BaHfSe<sub>3</sub> (space group P-1, triclinic) / optPBE-vdW / cell volume per atom 29.3 A^3/atom
ZrWAg (space group P4/nmm, tetragonal) / rev-vdW-DF2 / cell volume per atom 18.2 A^3/atom
CdAl2Se3Te (space group P1) / r2SCAN+D3(BJ)-ATM / ⟨ε<sub>∞</sub>⟩ 5.917 / mean long-wavelength refractive index 2.432
orthorhombic SrCuO<sub>2</sub>, under an applied pressure of 2.5 GPa / DFT (PBEsol) / D(E) averaged from about 0.2 eV below to about 0.2 eV above E<sub>F</sub> 0.168 states/eV per atom
Ga5P4Sb (space group Imm2), +1% biaxial strain in the (100) plane, other dimensions held / DFT (PBEsol) (remark: without LO-TO splitting) / highest Γ-point phonon frequency 364 cm-1
IGZO (space group R3m, rhombohedral), ε_[11-20] = -4.5%, uniaxial / AM05 / calculated lowest direct bandgap 1.129 eV; vs experiment: unstrained InGaZnO4 (R-3m): band gap 3.5 eV (single crystal)
RhAsTe (space group P2<sub>1</sub>3, cubic), in the RhAsSe lattice / DD-RSH-CAM+SOC / calculated lowest direct bandgap 1.225 eV
Rb<sub>2</sub>PdF<sub>5</sub> (space group P4/mmm, tetragonal), under an applied pressure of 5 GPa / DFT (r2SCAN) (remark: without LO-TO splitting) / highest Γ-point phonon frequency 570 cm-1
BaSrSc<sub>2</sub>S<sub>6</sub> (space group Cm, monoclinic) / DFT (PBEsol) / lowest zone-center optical phonon frequency (negative if imaginary) 72.12 cm-1 / ⟨ε<sub>∞</sub>⟩ 6.593 / mean long-wavelength refractive index 2.568
KLi<sub>2</sub>SbSe<sub>3</sub>S (space group Cm, monoclinic) / DFT (PBEsol) / cell volume per atom 25.8 A^3/atom
La2Lu4CuAg (space group I4mm) / DFT (r2SCAN) / formation enthalpy -0.06 eV per atom
Cd3ZnSe4 (space group Amm2), +3.6% shear strain between [010] and [100] / DFT (PBEsol) / E<sub>strain</sub> 1.114 meV/atom / shear stress component 0.373 GPa
CuMnAs (space group P4/nmm, tetragonal) / DFT (PBEsol) (remark: not the ground state) / unit-cell edge length a 3.539 Å / lattice constant c 6.378 Å / density ρ 8.042 g cm⁻³ / mean nearest-neighbor separation 2.415 Å / shortest center-to-vertex distance in the Cu coordination polyhedron 2.502 Å / maximum distance from Cu to its first-shell neighbors 2.507 Å; vs experiment: CuMnAs (P4/nmm): a = 3.82, c = 6.318 Å (film, X-ray diffraction)
Zr2NbMoC3 (space group R3m) / SevenNet-l3i5 (machine-learned potential) / formation enthalpy -0.48 eV per atom
V<sub>3</sub>Ta<sub>2</sub>NbC<sub>6</sub> (space group P-3m1, trigonal) / hybrid DFT (HSE06) / D(E) averaged from about 0.4 eV below to about 0.4 eV above E<sub>F</sub> 0.323 states/eV per atom
CaMgAgY (space group F-43m, cubic) / DFT (PBEsol) (remark: without LO-TO splitting) / highest Γ-point phonon frequency 227 cm-1